Simulation summary

* Ir5W (No. 38): PET-OMat-S (machine-learned potential) formation energy per atom -0.17 eV atom⁻¹
* Cu2FeGa (No. 123): HSE (remark: doubtful: it includes the strain energy of another functional's geometry) formation energy per atom 0.03 eV atom⁻¹
* FeMn (No. 187), P-6m2 atomic arrangement with 64% mixed pairs: rev-vdW-DF2 density of electronic states g(E) within roughly 0.2 eV on either side of the Fermi level 1.149 states/eV per atom, spin polarization near EF -22.43 %, max. atomic spin moment ms 3.457 Bohr magnetons
* NpSn3 (P4/mmm): BEEF-vdW atomic volume 26.0 Å^3/atom; vs observed: NpSn3 (Pm-3m): volume = 24.77 Å³/atom (diffraction)
* GaPu (No. 65): GGA-PBEsol density of electronic states g(E) within roughly 0.4 eV on either side of the Fermi level 2.086 states/eV per atom, spin polarization near EF 70.26 %, max. atomic spin moment ms 4.892 Bohr magnetons
* Ni3Pt (No. 139): EAM (force field) atomic volume 11.5 Å^3/atom
* Al5Ni3Pt2 (No. 12), (001) plane strained biaxially by +1.5%: HSE density of electronic states g(E) within roughly 0.2 eV on either side of the Fermi level 0.290 states/eV per atom, E(ε) − E(0) 6.005 meV per atom, average in-plane normal stress (+ tensile, − compressive) 4.632 GPa
* AsGa2In3Sb4 (No. 160), (0001) plane strained biaxially by -0.5%: WC atomic volume 31.2 Å^3/atom